Simulation summary

Compound  Symmetry  Theory  Remark  Result  measured
Hg<sub>3</sub>Se<sub>2</sub>Br<sub>2</sub>  C2/m  rVV10  -  unit cell dimension a 17.756 angstrom; unit cell dimension b 9.429 angstrom; c 10.101 angstrom; beta 90.61 deg  a = 17.529, b = 9.408, c = 9.775 Å (on the paper's own axes)
Ca<sub>3</sub>Fe<sub>2</sub>Si<sub>3</sub>O<sub>12</sub>  Ia-3d  optB86b-vdW  -  K<sub>0</sub> 145 GPa  bulk modulus 157 GPa (andradite garnet, adiabatic)
Heusler Ni<sub>2</sub>VSn  Fm-3m  revPBE  -  spin moment per V atom 1.29 Bohr magnetons  -
LaCu2  P6/mmm  LAK  -  enthalpy of formation -0.17 eV per atom  -
buetschliite (K<sub>2</sub>Ca(CO<sub>3</sub>)<sub>2</sub>)  -  SCAN  -  enthalpy of formation -2.21 eV per atom  -
LuSi  Cmcm  hybrid DFT (HSE06)  -  unit cell dimension a 4.158 angstrom; unit cell dimension b 10.287 angstrom; c 3.761 angstrom  a = 4.15, c = 3.75 Å (on the paper's own axes)
TlAsSe₂  P2₁/c, monoclinic  r2SCAN+rVV10, corrected for spin-orbit coupling  -  enthalpy of formation -0.25 eV per atom  -
MnP-type IrSi  -  B3LYP  -  enthalpy of formation -0.71 eV per atom  formation enthalpy -0.694 eV/atom (298 K)
LaCuOTe  P4/nmm  r2SCAN0  -  volume per atom 20.5 Å³ per atom  -
rutile TiO<sub>2</sub>  P4<sub>2</sub>/mnm  BEEF-vdW  -  K<sub>0</sub> 200 GPa  bulk modulus 215 GPa (rutile)
B1 BaS  -  vdW-DF2  -  c<sub>33</sub> 88.6 GPa; c<sub>44</sub> 18.5 GPa; c<sub>66</sub> 18.5 GPa  -
CdO  Fm-3m  SCAN  without LO-TO splitting  highest-frequency Γ mode without LO–TO splitting 268 cm-1  highest zone-centre phonon 262 cm⁻¹ (rocksalt, infrared measurements)